MgZn3C4N8 (R-3m) was studied in PBEsol, where its volume per atom equals 10.6 Å^3/atom.

AgAlS2 (Pna21, orthorhombic) (+3% uniaxial strain parallel to [001]) was studied in HSE06, where its volume per atom equals 21.7 Å^3/atom. In experiments on unstrained AgAlS2 (P3m1), the volume is 18.14 Å³/atom (diffraction).

GdTaO4 (I41/a) was studied in r²SCAN, where its volume per atom equals 12.8 Å^3/atom. Experiment gives GdTaO4 (P2/c) a volume of 12.61 Å³/atom (diffraction).

KPrS2 (R-3m, rhombohedral) (+1.6% (0001) biaxial strain) was studied in SevenNet-l3i5 (machine-learned potential), where its volume per atom equals 29.3 Å^3/atom. Measurements on unstrained KPrS2 (R-3m) find a volume of 27.77 Å³/atom (302 K, diffraction).